MgCu2-type ZrW$_{2}$, +1.2% strain applied along the [111] axis; EAM (force field); atomic volume: 18.6 Å³/atom; vs measured: unstrained ZrW2 (Fd-3m): volume 18.40 Å³/atom (diffraction)
Ge$_{2}$Sc$_{2}$Se$_{5}$ (P-3m1, no. 164); LDA; atomic volume: 22.2 Å³/atom
CuGaO$_{2}$ (R3m, no. 160); SevenNet-0 (machine-learned potential); atomic volume: 12.3 Å³/atom; vs measured: CuGaO2 (R-3m): volume 11.32 Å³/atom (diffraction)
antiperovskite Fe3RhN (Pm-3m), -0.5% biaxial strain in the (001) plane; PBEsol; atomic volume: 10.7 Å³/atom
SnGe (C2/m); revTPSS; atomic volume: 22.5 Å³/atom
In2O3 (Pbcn), +1.5% biaxial strain in the (001) plane; r2SCAN; atomic volume: 12.6 Å³/atom; vs measured: unstrained In2O3 (R-3c): volume 12.61 Å³/atom (diffraction)
TaMo$_{3}$S$_{8}$ (Pmm2, no. 25), -2.4% strain applied along the [001] axis; PBE+D3(BJ); atomic volume: 17.3 Å³/atom
La$_{2}$Y$_{2}$Al$_{2}$O$_{9}$ (P3m1, no. 156); PBE; atomic volume: 13.3 Å³/atom